Calculated properties

1. ordered Sc0.5Ga0.5N (space group P3m1), biaxially strained by +1% in the (0001) plane: GGA-PBEsol unit-cell edge length a 3.392 angstrom, unit-cell parameter c 5.154 angstrom, density 4.614 g/cm^3, mean nearest-neighbour distance 1.989 angstrom, minimum first-shell coordination distance d_min of Ga 1.947 angstrom, longest Ga bond length in the first coordination shell 2.024 angstrom
2. γ-TiAl (space group P4/mmm), P = 15 GPa: GGA-PBEsol unit-cell edge length a 2.701 angstrom, unit-cell parameter c 3.904 angstrom, density 4.363 g/cm^3, mean nearest-neighbour distance 2.701 angstrom, minimum first-shell coordination distance d_min of Al 2.701 angstrom, longest Al bond length in the first coordination shell 2.731 angstrom; vs experiment: TiAl (tetragonal P4/mmm): a = 2.826, c = 4.074 Å (phase in multiphase Dy-doped Ti-Al alloy, XRD Rietveld refinement); TiAl (γ, P4/mmm) at ambient pressure: density = 3.83 g/cm³
3. 2H-SnS2, biaxially strained by -1% in the (0001) plane: PBE+D3(BJ) unit-cell edge length a 3.631 angstrom, unit-cell parameter c 5.844 angstrom, density 4.549 g/cm^3, mean nearest-neighbour distance 2.573 angstrom, minimum first-shell coordination distance d_min of S 2.573 angstrom, longest S bond length in the first coordination shell 2.573 angstrom; vs experiment: unstrained SnS2 (1T layered, P-3m1): a = 3.65, c = 5.9 Å; unstrained SnS2 (P-3m1): density = 4.5 g/cm³ (288 to 298 K)
4. Li (space group Im-3m), at 3 GPa: GGA-PBEsol unit-cell edge length a 3.240 angstrom, density 0.677 g/cm^3, mean nearest-neighbour distance 2.806 angstrom, minimum first-shell coordination distance d_min of Li 2.806 angstrom, longest Li bond length in the first coordination shell 2.806 angstrom, relative change in volume ΔV/V0 -15.40 %; vs experiment: Li (bcc, Im-3m) at ambient pressure: a = 3.509 Å (293 K), density = 0.53 g/cm³ (298 K)
5. graphite (C) (space group P63/mmc), +2.4% biaxial strain in the (0001) plane: rev-vdW-DF2 unit-cell edge length a 2.524 angstrom, unit-cell parameter c 6.630 angstrom, density 2.180 g/cm^3, mean nearest-neighbour distance 1.457 angstrom, minimum first-shell coordination distance d_min of C 1.457 angstrom, longest C bond length in the first coordination shell 1.457 angstrom; vs experiment: unstrained C (graphite, P63/mmc): a = 2.46, c = 6.74 Å, density = 2.3 g/cm³ (HOPG)
6. alpha-GeTe (space group R3m), biaxially strained by +0.8% in the (0001) plane: r²SCAN unit-cell edge length a 4.220 angstrom, unit-cell parameter c 10.92 angstrom, density 5.920 g/cm^3, mean nearest-neighbour distance 2.827 angstrom, minimum first-shell coordination distance d_min of Ge 2.827 angstrom, longest Ge bond length in the first coordination shell 3.287 angstrom; vs experiment: unstrained GeTe (rhombohedral distorted rocksalt, R3m): a = 4.165, c = 10.67 Å (309 K, hexagonal setting, neutron powder diffraction); unstrained GeTe (rhombohedral, low-temperature, R3m): density = 6.29 g/cm³ (x-ray density)
7. InBNP (space group P3m1): r²SCAN unit-cell edge length a 3.358 angstrom, unit-cell parameter c 5.687 angstrom, density 5.100 g/cm^3, mean nearest-neighbour distance 1.821 angstrom
8. rock-salt CsH (space group Fm-3m): GGA-PBEsol unit-cell edge length a 6.260 angstrom, density 3.627 g/cm^3, mean nearest-neighbour distance 3.130 angstrom; vs experiment: a = 6.389 Å (rock-salt), density = 3.42 g/cm³ (cubic, 298 K)
9. HfTiC (space group R3m): GGA-PBEsol unit-cell edge length a 3.166 angstrom, unit-cell parameter c 14.90 angstrom, density 9.181 g/cm^3, mean nearest-neighbour distance 2.156 angstrom
10. B2 RhAl (space group Pm-3m), P = 4.5 GPa: GGA-PBEsol unit-cell edge length a 2.952 angstrom, density 8.386 g/cm^3, mean nearest-neighbour distance 2.556 angstrom, minimum first-shell coordination distance d_min of Al 2.556 angstrom, longest Al bond length in the first coordination shell 2.556 angstrom, relative change in volume ΔV/V0 -1.994 %; vs experiment: RhAl (CsCl type, Pm-3m) at ambient pressure: a = 2.986 Å; RhAl (Pm-3m) at ambient pressure: density = 8.1 g/cm³ (X-ray)
11. rock-salt CaS: GGA-PBEsol unit-cell edge length a 5.639 angstrom, density 2.672 g/cm^3, mean nearest-neighbour distance 2.819 angstrom, minimum first-shell coordination distance d_min of Ca 2.819 angstrom, longest Ca bond length in the first coordination shell 2.819 angstrom; vs experiment: a = 5.689 Å (powder, X-ray diffraction), density = 2.602 g/cm³ (oldhamite, at STP)
12. C15 HfW2 (space group Fd-3m), +0.5% uniaxial strain along [111]: GGA-PBEsol unit-cell edge length a 7.547 angstrom, density 16.88 g/cm^3, mean nearest-neighbour distance 2.818 angstrom, minimum first-shell coordination distance d_min of Hf 3.123 angstrom, longest Hf bond length in the first coordination shell 3.281 angstrom, ⟨ε⊥⟩ -0.149 %; vs experiment: unstrained HfW2 (Cu2Mg type, Fd-3m): density = 17.03 g/cm³; unstrained HfW2 (Fd-3m): a = 7.582 Å (diffraction)
13. RuNiSi2 (space group P4/mmm): GGA-PBEsol unit-cell edge length a 2.908 angstrom, unit-cell parameter c 5.526 angstrom, density 7.671 g/cm^3, mean nearest-neighbour distance 2.455 angstrom
14. zinc-blende BN: GGA-PBEsol unit-cell edge length a 3.608 angstrom, density 3.511 g/cm^3, mean nearest-neighbour distance 1.562 angstrom, minimum first-shell coordination distance d_min of B 1.562 angstrom, longest B bond length in the first coordination shell 1.562 angstrom; vs experiment: a = 3.616 Å (c-BN, 298 K, X-ray structural analysis), density = 3480 kg/m³ (cubic (β))
15. α-Ti (space group P63/mmc), at 5 GPa: GGA-PBEsol unit-cell edge length a 2.858 angstrom, unit-cell parameter c 4.521 angstrom, density 4.972 g/cm^3, mean nearest-neighbour distance 2.798 angstrom, minimum first-shell coordination distance d_min of Ti 2.798 angstrom, longest Ti bond length in the first coordination shell 2.858 angstrom; vs experiment: Ti (hcp (α), P63/mmc) at ambient pressure: a = 2.95, c = 4.68 Å (293 K, X-ray diffraction); Ti (hex, P63/mmc) at ambient pressure: density = 4.51 g/cm³
16. ordered Ge0.5Si0.5C (space group P-6m2), -2% axial strain in the [1-100] direction: PBE+D3(BJ) unit-cell edge length a 3.120 angstrom, unit-cell parameter c 6.661 angstrom, density 3.639 g/cm^3, mean nearest-neighbour distance 1.807 angstrom, minimum first-shell coordination distance d_min of Ge 1.808 angstrom, longest Ge bond length in the first coordination shell 1.817 angstrom